Computed values

Within r²SCAN, trigonal KMnVF$_6$ in P312, no. 149 is found to have a volume of 15.9 Å³ per atom. Within r²SCAN, tetragonal NiCu$_4$Ag$_4$ in I4/mmm, no. 139 is found to have a volume of 13.9 Å³ per atom. Ni3S4 in C2/m was studied in r²SCAN, where its volume equals 14.3 Å³ per atom. When Ni3S4 (Fd-3m) is measured, the volume is 16.05 Å³/atom (diffraction). rhombohedral Sn$_4$HgSe$_2$Te$_3$ in R3m, no. 160 was studied in PBEsol, where its volume equals 28.3 Å³ per atom. Within LDA, orthorhombic molybdenum diphosphide in Cmc2$_1$, no. 36 (at p = 12 GPa) is found to have a volume of 13.5 Å³ per atom. Within rigid-ion Morse (force field), CaGe4O9 in C2 (+0.5% biaxial strain in the (010) plane) is found to have a volume of 12.9 Å³ per atom. orthorhombic La$_4$CoPdN$_4$ in Cmmm, no. 65 was studied in r²SCAN, where its volume equals 17.6 Å³ per atom. Within PET-OMat-S+D3(BJ) (machine-learned potential), Bi5SbS4Te5 in P3m1 (+2% biaxial strain in the (0001) plane) is found to have a volume of 30.0 Å³ per atom.